- ordered Rb₀.₅Li₀.₅Te (P6₃/mmc, hexagonal): hybrid DFT (HSE06) calculated direct gap E_g,dir 0.762 eV
- low quartz (silicon dioxide), at 20 GPa: HSE06@PBE calculated direct gap E_g,dir 8.632 eV; vs observed: SiO2 (P42/mnm) at ambient pressure: optical gap = 8.75 eV (single crystal, 290 K, optical absorption threshold)